* Na3S2O (P3): PBEsol electron effective mass m* 0.31 m_0
* orthorhombic titanium(II) selenide(001) surface (Pnma, orthorhombic), 9.3 Å film: PBEsol surface energy 1.28 J/m²
* hexagonal boron nitride (P6̄m2, hexagonal), isolated sheet, 2 layers: HSE06 (remark: doubtful) E_vac − E_VBM 6.68 eV
* trigonal YAl₂Ge₂ (P3̄m1, trigonal), As-for-Ge substitution, 1 in 12: PBEsol energy of substitution -0.14 eV
* orthorhombic LaLuAl₂O₆ (Imm2, orthorhombic): LAK ΔEf -3.60 eV per atom
* PbTiO2S (P4mm), neutral Ti-on-Pb antisite, 30-atom cell: PBE net spin magnetic moment per cell 1.999 μB, highest spin moment of any atom 0.613 μB
* epsilon-Ag₃Sn(100) surface (Pmmn, orthorhombic), 12.2 Å film: RPBE WF 4.26 eV
* Si4Ge3Sn (P3m1), neutral Ge interstitial, 32-atom cell: PBE maximum displacement of a host atom from its unrelaxed position 1.799 Å
* orthorhombic SrCaH₄(010) surface (Pmc2₁, orthorhombic), 20.8 Å film: PBEsol distance between the top and bottom atomic planes of the slab 19.34 Å, closest atom–atom distance 2.232 Å
* Hf2GeSi3 (C2), (100) surface, 4.4 Å film: PBEsol DOS within ~0.2 eV of EF 0.567 states/eV per atom
* HfZrC2 (P4/mmm): r2SCAN density 9.542 g/cm³, average nearest-neighbour interatomic distance 2.338 Å, average distance from Hf to its 6 nearest neighbors 2.338 Å, average distance from Zr to its 6 nearest neighbors 2.338 Å
* GaAlSbBi, (11-20) film, about 9 Å thick (on the ordered crystal's own axes), with P for the outermost Bi: HSE06@PBE E_vac − E_VBM 5.00 eV
* rhombohedral yttrium(III) oxide(0001) surface (R3̄c, rhombohedral), 15.2 Å film: PBE surface energy 1.36 J/m²; vs experiment: Y2O3 (cubic, Ia-3): mean surface energy = 1.66 J/m² (surface enthalpy)
* HfGe3O8 (Cmmm), N substituting for O (site 1 of 3), 12.5% N: HSE06@PBE computed width of the largest electronic gap close to EF 3.418 eV, computed energy gap between occupied and unoccupied states 3.418 eV, net spin magnetic moment per cell 1 μB, highest spin moment of any atom 0.324 μB
* fcc elemental ruthenium(001) surface, 21.0 Å film: PBE average nearest-neighbour interatomic distance 2.643 Å, distance between the top and bottom atomic planes of the slab 18.87 Å, closest atom–atom distance 2.598 Å
* CdZnTe2 (Cm), (010) surface, 4.4 Å film: PBE (remark: doubtful: it includes the strain energy of another functional's geometry) surface energy 0.17 J/m²
* chalcopyrite silver gallium ditelluride: PBEsol ΔEf -0.23 eV per atom; vs experiment: formation enthalpy = -0.3633 eV/atom
* rhombohedral ZrTi₄N₅ (R3̄m, rhombohedral), B-for-N substitution (site 1 of 3), 1 in 20: r2SCAN a 3.053 Å, lattice constant c 37.46 Å, average nearest-neighbor distance at the 6-coordinate dopant site 2.148 Å, lattice volume change on a per-atom basis 0.847 %
* Ga3Al2P3As2 (Cm), Se substituting for As (next to 3 Al and 1 Ga), 1 in 6: PET-MAD-S 1.6 (machine-learned potential) energy of substitution -0.37 eV
* monoclinic Ti₃MoSi₄ (Pm, monoclinic): PBEsol a 4.936 Å, unit cell dimension b 3.643 Å, lattice constant c 6.358 Å, cell angle beta (conventional cell) 90.57 degrees
* trigonal ZrSiC₂ (P3m1, trigonal): PET-OMAD-S (machine-learned potential) volume per atom 13.2 Å3/atom
* cubic tantalum(IV) carbide(001) surface, 4.5 Å film: PBE WF 3.26 eV; vs experiment: work function = 4.3 eV ((001) face, experiment quoted from Aizawa)
* NaNbS2 (P63/mmc), (10-10) surface, 8.9 Å film: PBE surface energy 1.17 J/m²
* cubic Cu₃Zn₃P₄ (P4̄3m, cubic): PBE a 5.524 Å
* Pb4HfZrSn2O12 (Amm2): PBE (remark: doubtful: the cell and its end members may not have kept one structure) excess enthalpy over a mechanical mixture of Pmm2 Pb₂ZrSnO₆ and Pmm2 Pb₂HfSnO₆ 0.116 meV/atom
* WTiIr2O8 (Immm), (001) surface, 9.8 Å film: PET-OMat-S (machine-learned potential) surface energy 1.06 J/m²
* monoclinic Zn₂Al₃ (C2/m, monoclinic), Hg-for-Zn substitution, 1 in 14: PBEsol DOS within ~0.4 eV of EF 0.348 states/eV per atom
* hcp titanium(0001) surface, 4.6 Å film: PBE WF 4.23 eV; vs experiment: work function = 4.45 eV ((0001) face)
* face-centered cubic metallic lithium(001) surface, 17.2 Å film: PW91 DOS within ~0.2 eV of EF 0.514 states/eV per atom
* ferroelectric lithium metatantalate (R3c, rhombohedral): r2SCAN volume per atom 10.5 Å3/atom; vs experiment: volume = 10.57 Å³/atom (293 K, diffraction)
* WC-type niobium(III) nitride(112̄0) surface, 7.4 Å film: PW91 (remark: doubtful: it includes the strain energy of another functional's geometry) surface energy 2.85 J/m²
* tetragonal Mg₂TeSe (P4̄m2, tetragonal), Br-for-Te substitution, 1 in 8: PBEsol (remark: doubtful: it includes the strain energy of another functional's geometry) energy of substitution 0.39 eV